Calculated properties

cesium lithium uranium oxide (Cs2Li4UO6) in P-3m1, #164 / GAM / hole effective mass (harmonic mean over directions): 1.748 m_0
α-tungsten monoboride, biaxial ε∥ = +0.5%, (110) plane / DFT-r2SCAN / strain perpendicular to the (110) plane: -0.292 %
Cs2CdSi in Cmcm / PET-OMat-S (machine-learned potential) / lowest zone-centre optic mode frequency (negative when imaginary): 34.28 cm⁻¹
Sc9Al3SO2 in P-3m1 / DFT-HSE06 / heat of formation: -1.29 eV per atom
Li2BaSiO4 (lithium barium orthosilicate) in I-42m, #121, biaxial ε∥ = -1%, (100) plane / r2SCAN+rVV10 / cell volume per atom: 12.1 Å³ per atom [experiment: unstrained Li2BaSiO4 (P63cm): volume = 12.55 Å³/atom (298 K, diffraction)]
Pt3S4Se6V2 in P3m1, #156, biaxial ε∥ = +1.5%, (0001) plane / rev-vdW-DF2 / net magnetic moment μ: 0.17 μB/atom
B3InP2Sb2 in Cmm2, #35 / MACE-MPA-0 (machine-learned potential) (remark: doubtful: it relaxed to a cell whose proportions differ from the given one's by over 8%) / bulk modulus B: 95 GPa
AsGa2In2P3 in Pm, #6, +1.5% equibiaxial strain in (001), other strain components zero / DFT-r2SCAN / theoretical min. direct gap: 0.535 eV
rubidium magnesium copper telluride (RbMgCuTe2) in I-4m2, #119, uniaxial [110] strain of +3% / PET-OMAD-S (machine-learned potential) / cell volume per atom: 29.2 Å³ per atom
MgScSn6 intermetallic in P4/mmm, #123 / SOGGA11 (remark: doubtful) / DOS within ~0.2 eV of EF: 0.445 states/eV per atom
C2Cr2N3Ti3 in I4mm, #107 / DFT-r2SCAN / heat of formation: -1.15 eV per atom
O6SbSr2Ta in R-3, #148, 6 GPa / WC / theoretical band gap: 1.35 eV
Ca2TaO4 in I4/mmm / DFT-PBEsol / heat of formation: -2.86 eV per atom
W8Pt intermetallic in I4/mmm, #139, 12 GPa / DFT-PBEsol / DOS within ~0.2 eV of EF: 0.794 states/eV per atom
Pb2S3Sn2Te in Cm, #8 / DFT-r2SCAN / cell volume per atom: 28.0 Å³ per atom
Er3Co2Zn in P4/mmm / PBEsol+DMFT (remark: 4f levels left out) / theoretical band gap: 0.00 eV